Calculated properties

AgCl4In (C2/m, No. 12), 2D sheet, 2 layers / PBE+D3(BJ) / average nearest-neighbour interatomic distance 2.560 Å / thickness between the outermost atoms 8.807 Å / average interlayer spacing 5.792 Å
BiNbO8Si2 (I-4m2, No. 119), substitutional vanadium impurity at the Si site (site 1 of 2), 1 in 6 / DFT (PBE) / unit cell dimension a 6.928 Å / unit-cell edge length c 6.050 Å / average distance from the dopant site to its 4 nearest neighbors 1.746 Å / ΔV/V (per-atom volumes) 1.993 %
Pt3Au (Pm-3m) / DFT (PBEsol) (remark: doubtful) / Fermi-surface average of v_F 3.527 10⁵ m/s
Nb2S3Se5W2 (P3m1, No. 156), neutral Se on the S site (Se_S) (site 3 of 3), 36-atom cell / PBE+D3(BJ) / avg. 1NN radial relaxation around the defect (+ outward, − inward) 0.043 Å / greatest distance moved by any host atom 0.050 Å
GaSbTi (Fdd2, No. 43) / DFT-LDA / DOS within ~0.2 eV of E_F 0.377 states/eV per atom
Nb2W2S5Se3 (P3m1), neutral Nb-on-W antisite (next to 3 S and 3 Se), 48-atom cell / PBE+D3(BJ) (remark: doubtful) / DOS within ~0.4 eV of E_F 0.443 states/eV per atom
chalcopyrite InLiTe2 (I-42d, No. 122) / HSE06 hybrid DFT / calculated energy band gap 2.14 eV; vs measured: band gap = 1.46 eV (chalcopyrite)
TiNbRu2 (P4/mmm) / MACE-MPA-0 (machine-learned potential) / min. optical phonon freq. at Γ (imag. as negative) 108.0 cm^-1
BaAg2Ga (R-3m) / DFT (PBEsol) / V/N 25.7 Å3/atom
(100) NiSiTi surface (P4/nmm, No. 129), 7.2 Å film / DFT (PBE) / DOS within ~0.2 eV of E_F 1.069 states/eV per atom
RbBiF6 (R-3), neutral F vacancy, under +2% of biaxial strain in the (0001) plane, 24-atom cell / DFT (PBE) / avg. 1NN radial relaxation around the defect (+ outward, − inward) 0.315 Å / greatest distance moved by any host atom 0.629 Å
FNSr2, (11-20)-oriented film, about 8 Å thick ({110} on the underlying cubic axes), with Br for the outermost F / DFT (PBEsol) / valence band maximum below the vacuum level 2.85 eV
O8ScTa2Y (P2, No. 3) / r2SCAN meta-GGA (remark: doubtful: it includes the strain energy of another functional's geometry) / E_mix (ref. YTaO4 and ScTaO4, both P2/c) 20.66 meV per atom
zinc-blende AlP / B3LYP / calculated max. energy gap near E_F 3.056 eV / calculated energy of the lowest unoccupied state relative to the highest occupied state 3.056 eV; vs measured: band gap = 2.49 eV (300 K, indirect)
α-GeS, 2D sheet, 4 layers / DFT-LDA / calculated E_g^dir 1.279 eV; vs measured: bulk GeS (Pnma): smallest direct gap = 1.59 eV (single crystal, 295 K, photoreflectance)
defect chalcopyrite Al2CdS4 (I-4, No. 82), substitutional Au impurity at the Cd site (Au_Cd), 1 in 5 / r2SCAN meta-GGA / net spin magnetisation per cell 1 μB / largest on-site spin moment 0.292 μB
ilmenite-type MgSnO3 (R-3), Cu substituting for Mg, 1 in 8 / PBE+D3(BJ) (remark: doubtful: it includes the strain energy of another functional's geometry) / energy of substitution 5.56 eV
WMoSe3Te (C2/m) / r2SCAN+D3(BJ) / average interlayer spacing 6.695 Å
VNbO4 (I-4m2), (100) surface, 5.8 Å film / DFT (PBEsol) (remark: doubtful: it includes the strain energy of another functional's geometry) / surface energy 0.85 J m⁻²
BiITe (P3m1, No. 156) / DFT-LDA / V/N 35.5 Å3/atom
(010) BiNbO4 surface (P2/c, No. 13), 11.5 Å film / HSE06@PBE / calculated E_g^dir 4.124 eV; vs measured: bulk BiNbO4 (P-1): band gap = 3.36 eV (powder, diffuse reflectance)
C4HfTa3 (P-43m, No. 215) / MS2 / DOS within ~0.4 eV of E_F 0.321 states/eV per atom
AsIn2P (P-4m2, No. 115) / DFT (PBE) / unit cell dimension a 4.292 Å / unit-cell edge length c 6.083 Å
LiBC5 (Amm2), Ni substituting for Li, 25% Ni / DFT (PBE) / unit cell dimension a 3.761 Å / b 7.632 Å / unit-cell edge length c 4.438 Å / average distance from the dopant site to its 12 nearest neighbors 2.381 Å / ΔV/V (per-atom volumes) -2.332 %